Fe<sub>6</sub>GaSn (space group P-6m2, #187) by SevenNet-l3i5 (machine-learned potential) (remark: without LO-TO splitting) => highest Γ-point phonon frequency 236 cm-1
MoSeTe (space group P21/m), +1.6% biaxial strain in the (001) plane, other dimensions held by DFT-LDA => electronic density of states near the Fermi level (within about 0.4 eV) 0.385 states/eV per atom
IrCoNi<sub>2</sub>Si<sub>8</sub> (space group P2/m, #10) by MS2 => V/N 13.4 Å^3/atom
RbKSn<sub>2</sub>O<sub>3</sub> (space group R-3m, #166), -0.5% biaxial strain parallel to (0001) by DFT (PBEsol) => lattice parameter a 6.065 angstrom, unit-cell parameter c 14.38 angstrom, density 4.459 g/cm³, average nearest-neighbor distance ⟨d<sub>NN</sub>⟩ 2.321 angstrom, distance from oxygen to the closest atom in its first coordination shell 2.050 angstrom, maximum distance from O to its first-shell neighbors 2.050 angstrom
ordered Mg<sub>0.5</sub>Zn<sub>0.5</sub>O (space group P3m1, #156), +1% biaxial strain parallel to (0001) by rigid-ion Morse (force field) (remark: without LO-TO splitting) => highest Γ-point phonon frequency 630 cm-1
cadmium metastannate (CdSnO<sub>3</sub>) (space group Cm, #8), +1% biaxial strain parallel to (100) by MACE-MPA-0 (machine-learned potential) => elastic strain energy 2.418 meV per atom, mean in-plane normal stress in the tension-positive convention 2.894 GPa
Cd6SSe2Te3 (space group P3m1) by Stillinger-Weber (force field) => V/N 30.2 Å^3/atom
Mn<sub>2</sub>CoNiGe<sub>2</sub> (space group P-6m2, #187), -1.5% biaxial strain parallel to (0001) by rev-vdW-DF2 => V/N 12.0 Å^3/atom
Mg2Cd2P2BrCl (space group C2) by DFT (PBE) => lattice parameter a 13.48 angstrom, unit-cell parameter b 6.306 angstrom, unit-cell parameter c 6.030 angstrom, density 3.241 g/cm³, average nearest-neighbor distance ⟨d<sub>NN</sub>⟩ 2.480 angstrom, angle β between the conventional lattice vectors a and c 115.7 °
dysprosium orthotantalate (DyTaO<sub>4</sub>) (space group P2/c, #13), +2% biaxial strain parallel to (010) by DFT (PBEsol) => V/N 12.5 Å^3/atom [measured: unstrained DyTaO4 (P2/c): volume = 12.36 Å³/atom (diffraction)]
δ-YH2 (space group Fm-3m) by r2SCAN meta-GGA => softest optical mode frequency at q = 0 (negative if unstable) 927.0 cm-1
CrFeCN (space group P3m1, #156), (0001) in-plane biaxial strain of -2.4%, no out-of-plane cell relaxation by DFT (PBE) => electronic density of states near the Fermi level (within about 0.2 eV) 0.663 states/eV per atom, average Fermi velocity 2.389 10⁵ m/s, degree of spin polarisation around E<sub>F</sub> -24.48 %, largest single-site spin moment (m<sub>max</sub>) 1.123 μB, elastic strain energy 21.20 meV per atom, mean in-plane normal stress in the tension-positive convention -14.63 GPa
SnSi<sub>2</sub>O<sub>6</sub> (space group C2, #5) by HSE06@PBE => calculated energy gap 5.06 eV
Ge2SSe (space group Pmmn) by B3PW91 (remark: doubtful: the step to a band edge, which was taken from another method's bands, may not hold here) => calculated energy gap 1.12 eV [measured: Ge2SSe (alloy, Pnma): band gap = 1.28 eV (optical absorption)]
Hf<sub>2</sub>Mo<sub>2</sub>CN (space group Cmmm, #65) by MACE-MPA-0 (machine-learned potential) => formation enthalpy -0.70 eV atom⁻¹
Y<sub>4</sub>PSe<sub>3</sub> (space group Pm-3m, #221), constrained to the Y<sub>4</sub>PS<sub>3</sub> lattice by DFT (PBE) => bulk modulus 120 GPa